Calculated properties

At the DFT (LDA) level, CoNi3Al4 [No. 47] (-1% biaxial strain in the (100) plane) shows a density of states within about 0.2 eV of the Fermi level of 0.503 states/eV per atom.

At the WC level, HfCr4Al3 [No. 123] shows a density of states within about 0.2 eV of the Fermi level of 0.617 states/eV per atom, a spin polarisation near the Fermi level of -24.51 % and a largest spin moment on one atom of 2.447 μB.

According to TPSS, Zr3TaGa2 [No. 164] has a density of states within about 0.2 eV of the Fermi level of 0.791 states/eV per atom.

According to DFT (PBEsol), layered perovskite Sr2MoO4 [No. 139] (+2% uniaxial strain along [001]) has a density of states within about 0.2 eV of the Fermi level of 0.318 states/eV per atom, an energy relative to the unstrained cell of 3.262 meV/atom and a uniaxial stress, positive in tension of 3.945 GPa.

At the DFT (LDA) level, Ti4CoAg3 [No. 123] shows a density of states within about 0.2 eV of the Fermi level of 1.524 states/eV per atom, a largest spin moment on one atom of 0.000 μB and a spin polarisation near the Fermi level of 5.77 %.

According to DFT (r2SCAN), A15 niobium-germanium (-1% biaxial strain in the (111) plane) (remark: doubtful: the cells may differ in a second way, such as a distortion that only some of them made, so their differences needn't come from the stated change) has a density of states within about 0.2 eV of the Fermi level of 1.241 states/eV per atom, an energy relative to the unstrained cell of 1.026 meV/atom and a mean in-plane stress, positive in tension of -2.082 GPa.

At the DFT (r2SCAN) level, CuCo2Sn2 [No. 51] (+1.6% biaxial strain in the (100) plane) shows a density of states within about 0.2 eV of the Fermi level of 0.497 states/eV per atom, a spin polarisation near the Fermi level of -12.49 % and a largest spin moment on one atom of 0.993 μB.

According to r²SCAN+SOC, Pb2FeTaO6 [P4/mmm] (-3.6% biaxial strain in the (110) plane) (remark: not the ground state) has a density of states within about 0.2 eV of the Fermi level of 0.088 states/eV per atom, a largest spin moment on one atom of 4.057 μB and a largest orbital moment on one atom, in size of 0.024 μB. Experiment gives unstrained Pb2FeTaO6 (alloy, R3m) an ordered moment of 3.08 μB (for Fe, 10 K, neutron powder diffraction).

At the AM05 level, Pt5NiAg4 [No. 123] shows a density of states within about 0.2 eV of the Fermi level of 0.838 states/eV per atom, a spin polarisation near the Fermi level of -19.31 % and a largest spin moment on one atom of 0.678 μB.

According to hybrid DFT (HSE06), Fe4CoNi2 [No. 42] has a density of states within about 0.2 eV of the Fermi level of 0.323 states/eV per atom, a spin polarisation near the Fermi level of -35.05 % and a largest spin moment on one atom of 3.048 μB.

At the WC level, IrRh6In [No. 123] (+1.5% uniaxial strain along [001]) shows a density of states within about 0.2 eV of the Fermi level of 0.922 states/eV per atom.

According to hybrid DFT (HSE06), Ce2Ir3PdSi4 [P-4m2] has a density of states within about 0.2 eV of the Fermi level of 0.463 states/eV per atom, a spin polarisation near the Fermi level of 0.37 % and a largest spin moment on one atom of 0.955 μB.

At the DFT (LDA) level, CrB-type YGe shows a density of states within about 0.2 eV of the Fermi level of 0.486 states/eV per atom and a mean Fermi velocity of 4.753 10⁵ m/s.

At the PBEsol+D3(BJ) level, Ag3PO4 [P-43m] shows a density of states within about 0.2 eV of the Fermi level of 0.105 states/eV per atom.

At the DFT (LDA) level, delta′-dititanium nitride (+2.25% biaxial strain in the (110) plane) shows a density of states within about 0.2 eV of the Fermi level of 0.425 states/eV per atom.

At the DFT (PBEsol) level, Ti3Pd5 [No. 123] shows a density of states within about 0.2 eV of the Fermi level of 0.668 states/eV per atom.

At the hybrid DFT (HSE06) level, PbZn4S5 [No. 139] shows a density of states within about 0.2 eV of the Fermi level of 0.059 states/eV per atom.

At the AM05 level, LiCa2RuO6 [I4/m] (+1.6% uniaxial strain along [110]) shows a density of states within about 0.2 eV of the Fermi level of 0.494 states/eV per atom, a spin polarisation near the Fermi level of 31.21 % and a largest spin moment on one atom of 0.379 μB.

According to WC, cubic Laves phase NbCo2 (remark: doubtful: the average over energy may be far from the value at the Fermi level itself, and can even change the other way) has a density of states within about 0.2 eV of the Fermi level of 1.576 states/eV per atom.

At the AM05 level, VBiO3 [No. 221] (remark: not the ground state) shows a density of states within about 0.2 eV of the Fermi level of 0.558 states/eV per atom and a largest spin moment on one atom of 0.002 μB.

At the optB88-vdW level, ZrCr2SiC4 [No. 156] shows a density of states within about 0.2 eV of the Fermi level of 0.493 states/eV per atom.

According to AM05, LaIr2SnSi [I4mm] has a density of states within about 0.2 eV of the Fermi level of 0.359 states/eV per atom.

According to DFT (PBEsol), B2 indium monotelluride (at 1.5 GPa) has a density of states within about 0.2 eV of the Fermi level of 0.642 states/eV per atom and a mean Fermi velocity of 8.025 10⁵ m/s.

At the MN15-L level, BaMgIn3 [I-4m2] (at 3 GPa) shows a density of states within about 0.2 eV of the Fermi level of 0.315 states/eV per atom.